DFT results

B2 NiAl, +4.5% shear strain between [001] and [110]
functional: HSEsol
lowest optical phonon frequency at Γ (imaginary shown as negative): 270.8 cm-1

NaScO2 [P63/mmc, no. 194]
functional: EV93
calculated E_gap: 4.20 eV

Sr2LuPO6 [Fm-3m], started as Fm-3m
functional: DD-RSH-CAM
calculated E_gap: 8.33 eV

In3GaAlN5 [R3m, no. 160], +3% biaxial strain in the (10-10) plane
functional: PBEsol
lowest optical phonon frequency at Γ (imaginary shown as negative): 57.20 cm-1

Ba2InO3F [P4/nmm, no. 129], -2% biaxial strain in the (001) plane
functional: WC
calculated E_gap: 2.28 eV
measured: unstrained Ba2InO3F (P4/nmm): band gap 4.28 eV (powder, diffuse reflectance)

Al4PAs2Sb [I-42m], +1% uniaxial strain along [100]
functional: GFN1-xTB (tight binding)
remark: without LO-TO splitting
highest Γ-point phonon frequency: 414 cm-1

tetragonal Fe2B [I4/mcm]
functional: HSE06
electronic DOS in a window of about ±0.2 eV centered on the Fermi energy: 0.304 states/eV per atom
spin polarization near the Fermi level: -29.60 %
largest atomic spin magnetic moment: 2.973 μ_B
measured: ordered moment 1.9 μB (tetragonal CuAl2-type, for Fe)

MoW2B6 [R-3m, no. 166]
functional: PET-MAD-S 1.6 (machine-learned potential)
remark: doubtful: the cell and its end members may not have kept one structure
MoB2–WB2 mixing energy (P6/mmm endmembers as reference): -0.212 meV per atom